{"formula": "1T-stannic sulfide", "case": "under 4.5 GPa", "xc": "PBE+D3(BJ)", "static dielectric constant": 17, "expt.": "SnS2 (P-3m1) at ambient pressure: static permittivity = 17.8 (in the basal plane)"}
{"formula": "Zr4CdAlC2", "sg": "P-6m2", "xc": "DFT (PBE)", "formation energy [eV per atom]": -0.6}
{"formula": "PbGe5C2", "sg": "P3m1", "case": "at 0.5 GPa", "xc": "rev-vdW-DF2", "density of states within about 0.4 eV of the Fermi level [states/eV per atom]": 0.200}
{"formula": "ordered Sc0.25In0.25Al0.25Ga0.25N", "sg": "Imma", "case": "(010) biaxial strain, ε = -1.6%", "xc": "DFT (PBEsol)", "hole mass (harmonic mean over directions) [m_e]": 0.652, "energy relative to the unstrained cell [meV/atom]": 8.306, "mean in-plane stress, positive in tension [GPa]": -7.971}